DFT results

MnNiS<sub>2</sub> (manganese nickel sulfide) in R-3m, no. 166 was studied in PET-OMat-S (machine-learned potential) (remark: without LO-TO splitting), where its highest Γ-point phonon frequency equals 442 1/cm.
AlB2-type CrB<sub>2</sub> was studied in PBEsol+DMFT, where its largest long-lived d-shell local moment in the paramagnetic state equals 0.810 μB, its max. instantaneous d moment equals 2.030 μB and its quasiparticle mass enhancement equals 1.964.
the W-Re-Mo-Sn compound W<sub>4</sub>ReMo<sub>3</sub>Sn<sub>4</sub> in Amm2, no. 38 ((100) plane strained biaxially by -0.75%) was studied in LDA, where its electronic DOS in a window of about ±0.4 eV centered on the Fermi energy equals 0.436 states/eV per atom.
Within LDA, Pb<sub>5</sub>ZnSe<sub>3</sub>Te<sub>3</sub> in P3m1, no. 156 is found to have a theoretical smallest direct gap of 0.760 eV.
Within LAK, BaAg<sub>2</sub>GeSSe<sub>3</sub> in P1, no. 1 (remark: doubtful: it includes the strain energy of another functional's geometry) is found to have a ΔH<sub>f</sub> of -0.89 eV/atom.
the V-Ir-Pd compound VIr<sub>4</sub>Pd<sub>3</sub> in I4/mmm, no. 139 was studied in r2SCAN, where its V/N equals 14.2 Å3/atom.
Ir<sub>2</sub>P<sub>3</sub>N in P2<sub>1</sub>, no. 4 was studied in PBEsol, where its V/N equals 13.7 Å3/atom.
Within r2SCAN, Be<sub>2</sub>Cd<sub>3</sub>SSe<sub>4</sub> in I-4m2, no. 119 is found to have a bulk modulus of 64 GPa.
In<sub>3</sub>Ga<sub>2</sub>Sb<sub>4</sub>As in I-4m2, no. 119 was studied in PBEsol, where its ΔH<sub>f</sub> equals -0.10 eV/atom.
Within r²SCAN+D3(BJ), C<sub>12</sub>H<sub>4</sub>N<sub>4</sub>S<sub>3</sub> in Pna2<sub>1</sub>, no. 33 is found to have a lattice parameter b of 18.86 Å, a lattice parameter c of 8.303 Å, a D<sub>calc</sub> of 1.777 g/cm^3, an avg. NN distance r<sub>NN</sub> of 1.303 Å, a distance from sulfur to the closest atom in its first coordination shell of 1.610 Å and a maximum distance from S to its first-shell neighbors of 1.726 Å. When C12H4N4S3 (Pna21) is measured, a = 7.227, b = 18.902, c = 8.36 Å (173 K, diffraction, on the paper's own axes).
Within HSE06, Hg<sub>4</sub>As<sub>3</sub>P<sub>5</sub> in P1, no. 1 is found to have a V/N of 24.7 Å3/atom.
Within LDA, K<sub>2</sub>TlBr<sub>3</sub> (potassium thallium bromide) in Immm, no. 71 (remark: doubtful: it includes the strain energy of another functional's geometry) is found to have a ΔH<sub>f</sub> of -1.64 eV/atom.
Ca<sub>3</sub>YTe<sub>4</sub> (calcium yttrium telluride) in Cmmm, no. 65 was studied in HSEsol, where its theoretical band gap equals 0.00 eV.
Within TPSSh, Sr<sub>2</sub>Ca<sub>2</sub>Sb<sub>2</sub>Se in I4/mmm, no. 139 is found to have a theoretical band gap of 1.27 eV.
Within PBEsol+SOC, Rb3FeH6 in Fm-3m is found to have a largest local magnetic moment (spin contribution) of 1.118 μB and a magnitude of the largest atomic orbital magnetic moment of 0.181 μB.
Within HSE06, the In-Zr-Sc-Sn compound InZrSc<sub>5</sub>Sn in Amm2, no. 38 is found to have a ΔH<sub>f</sub> of -0.39 eV/atom.
the Hf-Ru-Zn compound Hf<sub>4</sub>Ru<sub>3</sub>Zn in P4/mmm, no. 123 was studied in PBEsol, where its electronic DOS in a window of about ±0.2 eV centered on the Fermi energy equals 0.275 states/eV per atom, its Hill-averaged shear modulus G<sub>H</sub> equals 89.56 GPa, its aggregate Young's modulus Y (VRH) equals 231.1 GPa, its single-crystal elastic constant C11 equals 333.6 GPa, its single-crystal elastic constant C12 equals 115.3 GPa and its single-crystal elastic constant C13 equals 122.7 GPa.
Within MACE-MPA-0 (machine-learned potential), Mn2B in Fddd (+3% biaxial strain in the (100) plane) is found to have a V/N of 9.3 Å3/atom. Measurements on unstrained Mn2B (I4/mcm) find a volume of 9.29 Å³/atom (diffraction).
Within PBEsol+DMFT, the Fe-Cu compound FeCu<sub>2</sub> in Fmmm, no. 69 ((001) plane strained biaxially by +1.5%) (remark: not the ground state) is found to have a largest long-lived d-shell local moment in the paramagnetic state of 2.117 μB and a max. instantaneous d moment of 2.485 μB.
Within r2SCAN, the Co-Cu-Al compound Co<sub>2</sub>CuAl<sub>4</sub> in C2/m, no. 12 is found to have a bulk modulus of 111 GPa.
InS (indium sulfide) in I4/mmm, no. 139 was studied in SCAN, where its V/N equals 22.1 Å3/atom. In experiments on InS (Pnnm), the volume is 23.29 Å³/atom (diffraction).
C<sub>8</sub>H<sub>10</sub>N<sub>2</sub>O<sub>6</sub> in P1, no. 1 (under uniaxial strain of +2.4% in the [100] direction) was studied in rVV10, where its conduction-band effective mass equals 4.70 mₑ.
Mn<sub>6</sub>FeGaO<sub>2</sub> (manganese iron gallium oxide) in Fm-3m, no. 225 was studied in r2SCAN, where its V/N equals 12.9 Å3/atom.
the Fe-Co-Pd-Ni compound Fe<sub>7</sub>Co<sub>3</sub>PdNi<sub>3</sub> in P4mm, no. 99 was studied in PET-OMat-S (machine-learned potential), where its Hill-averaged shear modulus G<sub>H</sub> equals 62.07 GPa, its aggregate Young's modulus Y (VRH) equals 165.7 GPa, its single-crystal elastic constant C11 equals 231.2 GPa, its single-crystal elastic constant C12 equals 99.30 GPa, its single-crystal elastic constant C13 equals 159.9 GPa and its single-crystal elastic constant C33 equals 218.8 GPa.